Calculated properties

With MACE-MPA-0+D3(BJ) (machine-learned potential), we obtain for an In_Ag center in chalcopyrite AgAlS2 (1 out of 8) a substitution energy of 0.76 eV. Calculations on vanadium substituting for titanium (next to 8 Al, 1 Ta and 3 Ti) in Al6TaTi5 (Cmmm) (1 out of 15) with r2SCAN+D3(BJ)-ATM yield a density of states within about 0.4 eV of the Fermi level of 0.689 states/eV per atom. With SCAN+rVV10, we obtain for Mg2SbAsSe6 (R3) a median energy of the optical transitions of 4.519 eV. Calculations on Ag3AuIn8 (P422) with HSE06 yield a calculated band gap of 0.00 eV. With HSE03, we obtain for a 2D sheet of S4Se2TiZr2 (Cm) (1-layer) (remark: doubtful) an ionization energy of 6.30 eV. Calculations on AsCa2GaGe (P21/m) with HSE06 yield a calculated widest gap near the Fermi level of 0.320 eV and a calculated gap between filled and empty levels of 0.320 eV. Calculations on BiBr3 (R-3) with r2SCAN+D3(BJ) yield a lattice constant a of 7.160 Å, a lattice constant c of 19.24 Å, a density of 5.233 g/cm³, a mean distance to the nearest neighbour of 2.867 Å and a mean distance from Br to its 2 nearest neighbours of 2.877 Å. In experiments on BiBr3 (P21/c), the density is 5720 kg/m³ (298 K). Calculations on a neutral Pd vacancy (site 1 of 5) in Pd12Sn3Bi (P4/mmm) (32-atom cell, from the pure elements) with r²SCAN yield a formation energy of 1.33 eV. Calculations on the (010) surface of Ca3Zn (Pnma) (14.9 Å film) with vdW-DF-cx yield a density of states within about 0.2 eV of the Fermi level of 0.988 states/eV per atom. With CHGNet 0.3.0 (machine-learned potential), we obtain for the (11-20) surface of MgMnO6Sc2 (R-3) (10.5 Å slab) a surface energy of 0.97 J/m2. Calculations on the (100) surface of Mn3Pd7 (C2/m) (20.3 Å film) with PBEsol (remark: not the ground state) yield a surface energy of 1.88 J/m2. Calculations on a V_Mo^{0} center (site 1 of 4) in Mo3TaW5 (P-1) (cell size N_atoms = 36) with r²SCAN yield a density of states within about 0.4 eV of the Fermi level of 0.484 states/eV per atom. Calculations on a P_Sb center (8-fold site) in CaSb2Zn2 (Amm2) (1 out of 12) with PBEsol yield a density of states within about 0.4 eV of the Fermi level of 0.139 states/eV per atom. With HSE06, we obtain for the (11-20) surface of BaPd2Ga (P63/mmc) (8.8 Å film) a density of states within about 0.2 eV of the Fermi level of 0.453 states/eV per atom. With HSE06, we obtain for a Ni_Ir center (site 2 of 3) in CrIr5 (P4/mmm) (1 out of 45) a substitution energy of 0.15 eV. With r2SCAN+SOC, we obtain for the (100) surface of AuPd8Zn2 (C2/m) (13.1 Å slab) a work function of 4.74 eV. With WC, we obtain for AuBaGa2 (Cmcm) (remark: doubtful: it includes the strain energy of another functional's geometry) a formation energy of -0.57 eV/atom. Calculations on a neutral Ni vacancy (site 1 of 3) in La2IrNi4Sb3 (P-4m2) (30-atom cell) with r²SCAN yield a density of states within about 0.4 eV of the Fermi level of 0.871 states/eV per atom. With PBEsol, we obtain for a neutral Ge vacancy in PdGeS (Pca21) (24-atom cell, from the pure elements) a formation energy of 3.11 eV. Calculations on Al3As2GaP2 (Amm2) with PBEsol+D3 yield a calculated band gap of 1.11 eV. With HSE06, we obtain for cubic inverse perovskite Ca3OSi a calculated band gap of 0.48 eV. In experiments on Ca3OSi (Pnma), the band gap is 0.87 eV (powder, diffuse reflectance). Calculations on the (11-20) surface of La2PPt2Sb (P3m1) (4.4 Å slab) with HSE06 (remark: doubtful: this k-mesh is coarse for a metal) yield an electron affinity of 2.82 eV. With BEEF-vdW, we obtain for a Si_Ga center in Ga2Sc3Zn (P4/mmm) (1 out of 8) a density of states within about 0.4 eV of the Fermi level of 0.610 states/eV per atom. Calculations on BaP3 (C2/m) with mBEEF yield a volume of 25.4 Å³/atom. Calculations on a B_Se^{0} center in a sheet of BSe (cell size N_atoms = 36) with WC (remark: doubtful) yield a work function of 5.56 eV. With r²SCAN, we obtain for the (010) surface of BGa2P3 (Cm) (16.3 Å slab) an ionization energy of 5.35 eV. Calculations on a V_S^{0} center (5-fold site) in Ge3S2Se3Sn2 (Cm) (50-atom cell, μi = μi(pure element)) with SevenNet-l3i5 (machine-learned potential) (remark: doubtful: it relaxed to a cell whose proportions differ from the given one's by over 8%) yield a formation energy of 1.59 eV. Calculations on a neutral S interstitial in Nb2CuCS2 (P3m1) (24-atom cell) with r²SCAN yield a density of states within about 0.4 eV of the Fermi level of 0.245 states/eV per atom. With HSE06, we obtain for Co substituting for Li in LiScHf2O6 (R3) (1 in 4) (remark: doubtful: it includes the strain energy of another functional's geometry) a substitution energy of 2.69 eV. Calculations on Al5InP4Sb2 (P3m1) with r2SCAN+SOC yield a density of states within about 0.4 eV of the Fermi level of 0.092 states/eV per atom. Calculations on a C_N center (site 5 of 6) in Al2N8Zn3Zr3 (Cm) (1 out of 16) with PBEsol (remark: doubtful) yield a net spin moment of the cell of 0.333 μB and a largest spin moment on one atom of 0.118 μB. Calculations on Hf2N2Se (P63/mmc) with PET-OMat-S (machine-learned potential) yield a shear modulus (Hill average) of 75.65 GPa, a Young's modulus (Hill average) of 196.5 GPa, an elastic constant C11 of 270.9 GPa, an elastic constant C12 of 141.2 GPa, an elastic constant C13 of 96.57 GPa and an elastic constant C33 of 261.2 GPa.